hybrid DFT (HSE06) run on ordered In0.5Ga0.5Se, nanosheet, 180°-twisted bilayer, Se-on-In stacking (remark: doubtful) finished: ionization energy = 6.18 eV
DFT-PBEsol run on orthorhombic PbTiN2 (space group Ima2) finished: lattice parameter a = 5.914 Å, unit-cell parameter b = 8.028 Å, c-axis length = 5.274 Å, calculated density = 7.510 g/cm^3, mean nearest-neighbour (NN) spacing = 2.020 Å, average bond length from Ti to its 4 closest atoms = 1.921 Å
PET-OMat-S+D3(BJ) (machine-learned potential) run on PtS2, sheet, two layers, turned 180°, S over a deeper S finished: interlayer binding energy of the bilayer = 0.469 J m-2
r2SCAN+D3(BJ) run on BiSbTe3, nanosheet, bilayer, 180° twist, Te above subsurface Te (remark: doubtful) finished: EA = 4.13 eV
MACE-MPA-0 (machine-learned potential) run on tetragonal PtPdSi (space group I-4m2) (remark: doubtful) finished: E_f = -0.70 eV atom⁻¹
DFT-PBE run on orthorhombic ordered Zr0.5Ti0.5Ge (space group Amm2) finished: electronic density of states near the Fermi level (within about 0.4 eV) = 0.544 states/eV per atom
MACE-MPA-0 (machine-learned potential) run on hexagonal LaCeCl6 (space group P-6) finished: bulk modulus K = 36 GPa
BLYP run on orthorhombic InGaNAs (space group Pmm2) finished: electronic density of states near the Fermi level (within about 0.4 eV) = 0.196 states/eV per atom
GFN1-xTB (tight binding) run on zinc-blende aluminium arsenide (space group F-43m) finished: volume = 21.7 Å³/atom; vs measured: volume = 22.67 Å³/atom (diffraction)
hybrid DFT (HSE06) run on MoSeTe, nanosheet, 180°-twisted bilayer, Se-on-Mo stacking (remark: doubtful) finished: ionization energy = 4.49 eV
BLYP run on hexagonal ordered Ta0.5Nb0.5PbS2 (space group P-6m2), periodic 1/1 multilayer finished: electronic density of states near the Fermi level (within about 0.4 eV) = 0.337 states/eV per atom
DFT-PBE run on trigonal ordered Ga0.5Al0.5As (space group P3m1) finished: harmonic mean of the directional hole effective masses = 0.171 mₑ